Simulation summary

| formula | space group | system | experiment | functional | computed band gap [eV] |
|---|---|---|---|---|---|
| Mo$_2$TaHf | No. 225 | - | - | HSE06 hybrid DFT | 0.00 |
| Zr$_2$Si$_3$C$_5$ | No. 44 | keeping the Ti$_2$Si$_3$C$_5$ lattice | - | HSE06 hybrid DFT | 1.14 |
| SnIn$_2$I$_4$ | No. 12 | - | - | DSH | 2.24 |
| Al$_4$N$_3$P | No. 156 | keeping the Ga$_4$N$_3$P lattice | - | HSE06 hybrid DFT | 0.00 |
| Cu$_5$Rh | No. 65 | [100]–[001] shear strain: +1.8% | - | HSE12s | 0.00 |
| TiNiGe | P-62m | on the lattice of TiPdGe | - | HSE06 hybrid DFT | 0.00 |
| MgS (magnesium sulfide) | No. 129 | - | - | HSE06+D3 | 3.75 |
| GdSF (gadolinium fluorosulfide) | No. 129 | - | band gap 2.53 eV (optical absorption edge) | r2SCAN+SOC | 1.31 |